Computed values

ordered CdS0.5Se0.5 in P3m1, neutral Cd vacancy (V_Cd) (next to 4 S), cell size N_atoms = 32; GGA-PBEsol (remark: doubtful: the moment doesn't fit the electron count, so bands are partly filled on this k-mesh); calculated widest gap in the density of states around E_F: 0.882 eV; calculated energy gap between occupied and unoccupied states: 0.000 eV
GaAl2N3 in Cm; mBJ; calculated widest gap in the density of states around E_F: 4.401 eV; calculated energy gap between occupied and unoccupied states: 4.401 eV; vs measured: GaAl2N3 (alloy, P63mc): band gap = 4.87 eV (film, optical transmittance and reflectance)
TiSiC2 in P3m1, vanadium substituting for Ti, substituted fraction x = 1/9; GGA-PBEsol; calculated widest gap in the density of states around E_F: 0.941 eV; calculated energy gap between occupied and unoccupied states: 0.000 eV
Al4SnO8 in C2/m; HSE06@PBE; calculated widest gap in the density of states around E_F: 5.399 eV; calculated energy gap between occupied and unoccupied states: 5.399 eV
ordered ScGa0.5Al0.5O3 in Cm, neutral Sc vacancy (V_Sc) (6-fold site), cell size N_atoms = 30; r2SCANh; calculated widest gap in the density of states around E_F: 3.104 eV; calculated energy gap between occupied and unoccupied states: 1.505 eV; total magnetic moment per cell: 3 μB; largest single-site spin moment (m_max): 0.783 μB
indium(I) chloride (InCl) in Cmcm; vdW-DF; calculated widest gap in the density of states around E_F: 2.204 eV; calculated energy gap between occupied and unoccupied states: 2.204 eV
Ba2ZnGe2O7 in P-42_1m, Sb substituting for Ge (Sb_Ge), substituted fraction x = 1/4; HSE06@PBE; calculated widest gap in the density of states around E_F: 2.238 eV; calculated energy gap between occupied and unoccupied states: 1.463 eV; total magnetic moment per cell: 1 μB; largest single-site spin moment (m_max): 0.143 μB
TaNbO5 in Cm, neutral O vacancy (V_O) (site 2 of 4), cell size N_atoms = 28; r²SCAN; calculated widest gap in the density of states around E_F: 2.210 eV
GaAlGeO5 in Pc; HSE06@PBE; calculated widest gap in the density of states around E_F: 4.652 eV; calculated energy gap between occupied and unoccupied states: 4.652 eV
Ga4ScAlAs6 in Cm; GGA-PBE; calculated widest gap in the density of states around E_F: 0.566 eV; calculated energy gap between occupied and unoccupied states: 0.566 eV
Sn2SiS4 in P2_1/c; PBE0@PBE; calculated widest gap in the density of states around E_F: 3.190 eV; calculated energy gap between occupied and unoccupied states: 3.190 eV; vs measured: band gap = 2.0 eV (monoclinic)
H4MnO2Cl2 in C2/m, Se substituting for Cl (Se_Cl), substituted fraction x = 1/8; GGA-PBEsol (remark: not the ground state); calculated widest gap in the density of states around E_F: 0.476 eV; calculated energy gap between occupied and unoccupied states: 0.068 eV
ordered Sn0.125Si0.375Ge0.5 in P-43m, Ga substituting for Sn (Ga_Sn), substituted fraction x = 1/4; r²SCAN; calculated widest gap in the density of states around E_F: 0.544 eV; calculated energy gap between occupied and unoccupied states: 0.000 eV
Cs2LiInCl4 in P4mm, Te substituting for Cl (next to 1 Li), 1 in 16; GGA-PBE; calculated widest gap in the density of states around E_F: 2.352 eV; calculated energy gap between occupied and unoccupied states: 0.000 eV
ordered Ge0.25Si0.75 in P3m1; GGA-PBE; calculated widest gap in the density of states around E_F: 0.490 eV; calculated energy gap between occupied and unoccupied states: 0.490 eV
ordered Zn0.5Hg0.5S0.5Te0.5 in P3m1; HSE; calculated widest gap in the density of states around E_F: 0.677 eV; calculated energy gap between occupied and unoccupied states: 0.677 eV
ordered Ga0.5Al0.5B2N3 in Cm, Zn substituting for Al (Zn_Al), substituted fraction x = 1/6; HSE; calculated widest gap in the density of states around E_F: 4.678 eV; calculated energy gap between occupied and unoccupied states: 0.216 eV; total magnetic moment per cell: 1 μB; largest single-site spin moment (m_max): 0.169 μB
CuAu-I In0.5Al0.5As, neutral As vacancy (V_As), cell size N_atoms = 32; GGA-PBEsol; calculated widest gap in the density of states around E_F: 0.859 eV; calculated energy gap between occupied and unoccupied states: 0.000 eV
ordered In0.75Ga0.25Se0.75S0.25 in P3m1; HSE03; calculated widest gap in the density of states around E_F: 1.020 eV; calculated energy gap between occupied and unoccupied states: 1.020 eV
monoclinic zirconia, neutral O vacancy (V_O) (4-fold site), cell size N_atoms = 24; HSE06@PBE; calculated widest gap in the density of states around E_F: 3.198 eV; calculated energy gap between occupied and unoccupied states: 1.948 eV; vs measured: undoped ZrO2 (P21/c): band gap = 5.5 eV
platinum disulfide (PtS2), 2D form; GFN1-xTB (tight binding); calculated widest gap in the density of states around E_F: 1.499 eV; calculated energy gap between occupied and unoccupied states: 1.499 eV
ordered Sn0.5Si0.5HfO4 in Imm2; HSE; calculated widest gap in the density of states around E_F: 4.277 eV; calculated energy gap between occupied and unoccupied states: 4.277 eV
ordered Ba0.25Sr0.75F2 in C2/m; GGA-PBE; calculated widest gap in the density of states around E_F: 6.902 eV; calculated energy gap between occupied and unoccupied states: 6.902 eV
α-potassium bifluoride in I4/mcm, Na substituting for K (Na_K), substituted fraction x = 1/8; HSE06@PBE; calculated widest gap in the density of states around E_F: 9.428 eV; calculated energy gap between occupied and unoccupied states: 9.428 eV